Computed values

barium gallium hydride (BaGa2H2) (P-3m1, #164) by r2SCAN+rVV10 → volume per atom 17.2 Å^3/atom; vs expt.: volume 17.40 Å³/atom (diffraction)
Si(NH2)N (Pca2_1, #29) by r2SCAN+rVV10 → formation enthalpy -0.80 eV per atom
PON (P3_2, #145) by DFT-r2SCAN → shear modulus 81 GPa, E-modulus 186 GPa
yttrium indium selenide (YInSe2) (R-3m, #166) by r2SCAN+rVV10 → formation enthalpy -1.50 eV per atom
intermetallic DyHfGa6 (Fm-3m, #225), hydrogen in an interstitial position (H_{i}) by DFT-r2SCAN (remark: 4f moments left out) → H–host binding energy for a single guest atom -0.88 eV, relaxation volume of one H interstitial 5.1 Å³, change in the cell's net magnetic moment due to a single hydrogen interstitial 0.00 μB
Si, doped with 10^16 cm⁻³ Be, grown at 1200 °C by r2SCAN → log₁₀(p/cm⁻³) 16.15, thermal ionisation energy of the acceptor 0.0543 eV, common logarithm of the compensating charge per cubic centimetre 12.9, dopant supersaturation -0.399 eV
Be3BN3 (P6_3, #173) by r2SCAN+rVV10 → magnetic moment 0.00 Bohr magnetons per atom
mercury cadmium fluoride (HgCd2F6) (P-3m1, #164) by r2SCAN+rVV10 → D_calc 7.51 g cm⁻³, decomposition energy (negative if stable) 2 meV/atom, energy of cohesion 3.20 eV per atom
ordered Ga0.5Al1.5O3 (Cm, #8) by DFT-r2SCAN → shear modulus 103 GPa, E-modulus 264 GPa
intermetallic Lu2Ta15Rh3 (P4/mmm, #123), non-spin-polarized by DFT-r2SCAN → formation enthalpy -0.26 eV per atom
MoS2–WS2 alloy (10% WS2) doped with Ta to 10^20.7 cm⁻³, grown at 1100 °C, anion share 0.75 and a hydrogen partial pressure of 10^−2 bar, with a post-growth anneal at 500 °C by HSE06 with charged-cell correction (remark: hydrogen from H2 or its compound with the anion, whichever gives it the lower chemical potential) → thermal ionisation energy of the acceptor 0.176 eV
scandium fluoride (ScF3) (Pm-3m, #221) by G0W0@r2SCAN → lowest direct QP gap from one-shot GW starting from r2SCAN 12.21 eV, G₀W₀/r²SCAN gap difference Eg(direct) − Eg(fundamental) 0.52 eV